Calculated properties

* trigonal MnO6SeSr (P312): r²SCAN+U ΔHf -1.83 eV/atom
* monoclinic As2NaO7Sc (C2): r²SCAN ΔHf -2.12 eV/atom
* SnMoF6 (C2/m): r²SCAN+U ΔHf -2.56 eV/atom
* monoclinic Cr5CsS8 (C2/m): r²SCAN ΔHf -1.15 eV/atom
* tetragonal BrFeO3Sr2 (P4/nmm): r²SCAN+U+rVV10 ΔHf -2.58 eV/atom
* orthorhombic Bi2MgO5 (Cmcm): r²SCAN ΔHf -1.44 eV/atom
* BaNiS2 (P4/nmm): r²SCAN ΔHf -1.44 eV/atom
* MgSiO3 (Pbca): r²SCAN ΔHf -3.07 eV/atom [lab value: formation enthalpy -1548.9 kJ/mol, or -3.2107 eV/atom (enstatite, 298 K)]
* monoclinic Ba5S4Te (C2/m): r²SCAN+rVV10 ΔHf -2.35 eV/atom
* monoclinic O5PRu (C2/c): r²SCAN ΔHf -1.66 eV/atom
* A-site-ordered perovskite Cu3Fe4GdO12: r²SCAN+U ΔHf -1.61 eV/atom
* beta-CdP2: r²SCAN ΔHf -0.20 eV/atom
* BiRuO4 (C2/c): r²SCAN ΔHf -1.20 eV/atom
* monoclinic MgO12P4V (C2/c): r²SCAN+U ΔHf -2.57 eV/atom
* monoclinic CsS2Sb (P21/c): r²SCAN+rVV10 ΔHf -0.89 eV/atom
* rhombohedral BiKLi6O6 (R-3m): r²SCAN ΔHf -1.84 eV/atom
* trigonal Ag2GaInO4 (P-3m1): r²SCAN ΔHf -1.28 eV/atom
* monoclinic CuFe2O14P4 (P21/c): r²SCAN+U ΔHf -2.17 eV/atom
* orthorhombic Hf2La2O7 (Cmc21): r²SCAN ΔHf -3.78 eV/atom
* BiMo2O7(O3) (P21/m): r²SCAN+rVV10 ΔHf -1.48 eV/atom
* AgTeF6 (Fm-3m): r²SCAN ΔHf -1.87 eV/atom
* CsCl-type HfRu: r²SCAN ΔHf -0.86 eV/atom [lab value: formation enthalpy -183.6 kJ/mol (calorimetry)]
* Na3NiF6 (P21/c): r²SCAN+U ΔHf -2.59 eV/atom
* trigonal OTi3 (P-31c): r²SCAN ΔHf -1.52 eV/atom